Simulation summary

Cd substituting for Sb (5-fold site) in Ca2Rh4InSb3 [C222] (1 in 9) was studied in TM, where its density of states within about 0.4 eV of the Fermi level equals 0.549 states/eV per atom.
A 2D slab of 1T'-tungsten telluride [P2_1/m] (1-layer-thick film) was studied in rVV10, where its cleavage energy equals 0.44 J/m².
Within r2SCAN+D3(BJ)-ATM, the point defect v_F^0 in BaV2F6 [P-31m] (27-atom host supercell, chemical potentials taken from the elemental phases) (remark: not the ground state; doubtful: it includes the strain energy of another functional's geometry) is found to have a defect formation energy of 6.18 eV.
Within r²SCAN, InAlTe3(001) surface [P2_1/c] (film 11.1 angstroms in thickness) is found to have a computed band gap of 1.23 eV.
Within GGA-PBEsol, the (100) surface of K2MgH3F [Immm] (9.9 Å film) is found to have an ionization potential of 4.12 eV.
Within r²SCAN, the point defect Si_Al in TiRuRhAl [F-43m] (1/8 substitution) is found to have a substitution energy of 0.51 eV.
Within LDA, the (110) surface of Nb8Au [I4/mmm] (13.7 Å film) (remark: doubtful: it includes the strain energy of another functional's geometry) is found to have a surface energy of 2.95 J/m².
Zr5VRu4 [P4/mmm] was studied in GGA-PBEsol (remark: not the ground state; doubtful), where its bulk modulus equals 182 GPa.
Within PBEsol+DMFT, Ru2CuZn9 [P4/mmm] is found to have a largest lasting moment of a d shell in the paramagnet of 0.167 μB and a largest instantaneous moment of a d shell of 1.318 μB.
Pb substituting for Au in BaAgAuS2 [C2/m] (1 in 6) was studied in HSE (remark: doubtful: it includes the strain energy of another functional's geometry), where its substitution energy equals 0.48 eV.
The point defect V_Pt^0 (site 2 of 3) in Mg2Pt5Sb [Pbam] (32 atoms/cell) was studied in r2SCAN+SOC, where its density of states within about 0.4 eV of the Fermi level equals 0.348 states/eV per atom.
Within GGA-PBEsol, BaRh2In(10-10) surface [R-3m] (film 8.0 angstroms in thickness) is found to have a density of states within about 0.2 eV of the Fermi level of 0.702 states/eV per atom.
The point defect Al_B in MnB2TiO6 [R-3] (12.5% Al doping) was studied in HSE, where its lattice constant a equals 4.730 Å, its lattice constant c equals 15.03 Å, its mean distance from the doped site to its 3 nearest neighbours equals 1.796 Å and its change in volume per atom equals 1.555 %.
The point defect Au_Ag in Ca2AgIn [Fm-3m] (1/8 substitution) was studied in r²SCAN, where its density of states within about 0.4 eV of the Fermi level equals 0.589 states/eV per atom.
V substituting for Ti in tetragonal PbTiO3 [P4mm] (12.5% V) was studied in GGA-PBEsol (remark: doubtful: it relaxed to a cell whose proportions differ from the given one's by over 8%), where its computed widest gap near the Fermi level equals 1.165 eV and its computed gap between filled and empty levels equals 0.354 eV.
A sheet of CuNb2Se6 [C2/m] (1 layer) was studied in rVV10, where its cleavage energy equals 0.44 J/m².
MgAu2Bi [P4/mmm] was studied in LDA, where its density of states within about 0.2 eV of the Fermi level equals 0.321 states/eV per atom and its mean Fermi velocity equals 9.053 10⁵ m/s.
The point defect Li_Si in ZrPdSi [Pnma] (1/8 substitution) was studied in r²SCAN, where its lattice constant a equals 6.637 Å, its lattice constant b equals 3.899 Å, its lattice constant c equals 7.623 Å, its mean distance from the doped site to its 9 nearest neighbours equals 2.700 Å and its change in volume per atom equals 0.158 %.
Within HSE, the (010) surface of SnZrS3 [Pnma] (3.7 Å film) is found to have an electron affinity of 3.87 eV.
Within PBEsol+DMFT, FePd6Al [P4/mmm] is found to have a largest lasting moment of a d shell in the paramagnet of 2.921 μB and a largest instantaneous moment of a d shell of 3.035 μB.
Within LDA, FePd2Cu(110) surface [P4/mmm] (film 7.7 angstroms in thickness) (remark: doubtful) is found to have a spin polarisation near the Fermi level of -60.92 %.
Within rev-vdW-DF2+U+SOC, the (010) surface of Ta2VO6 [C2/m] (3.7 Å film) is found to have an electron affinity of 3.95 eV.
The (100) surface of TaCo5 [Cmmm] (3.6 Å film) was studied in LDA (remark: doubtful), where its spin polarisation near the Fermi level equals -53.03 %.
Sc5SiSe4(100) surface [I4/m] (film 8.6 angstroms in thickness) was studied in r²SCAN, where its surface energy equals 0.96 J/m².
Within GGA-PBEsol, VPt3(311) surface [Pm-3m] (film 7.0 angstroms in thickness) is found to have a mean distance to the nearest neighbour of 2.497 Å, a distance between the film's outermost nuclei of 5.510 Å and a shortest distance between two atoms of 2.363 Å.
MgPt4Pd4 [I4/mmm] was studied in GGA-PBEsol, where its elastic constant C33 equals 282.7 GPa, its elastic constant C44 equals 113.7 GPa, its Poisson's ratio (Hill average) equals 0.336, its longitudinal speed of sound in a polycrystal equals 4.564 km/s, its transverse speed of sound in a polycrystal equals 2.270 km/s and its elastic Debye temperature equals 308.9 K.
The point defect P_O (site 1 of 3) in Sr2SnO4 (strontium orthostannate) [P4_2/ncm] (1/16 substitution) was studied in r²SCAN, where its lattice constant a equals 5.995 Å, its lattice constant c equals 12.35 Å, its mean distance from the doped site to its 2 nearest neighbours equals 2.431 Å and its change in volume per atom equals 6.583 %.
A neutral H interstitial in La10Ge3As3 [P31m] (48-atom cell, from the pure elements) was studied in PET-OMAD-S (machine-learned potential), where its defect formation energy equals -0.89 eV.
Within HISS, Mn2CoBi3S6 [C2/m] (remark: doubtful) is found to have a volume of 21.7 Å³ per atom.
MnP-type nickel monosilicide was studied in GGA-PBEsol, where its bulk modulus equals 185 GPa. When NiSi (Pnma) is measured, the bulk modulus is 165 GPa (powder, 300 K, synchrotron X-ray diffraction in a diamond anvil cell).
NaBTiO4(100) surface [I-4] (film 12.3 angstroms in thickness) was studied in r²SCAN, where its ionization potential equals 5.27 eV.
Sn2NiF6(10-10) surface [P-3] (film 5.1 angstroms in thickness) was studied in HSE, where its ionization potential equals 6.89 eV.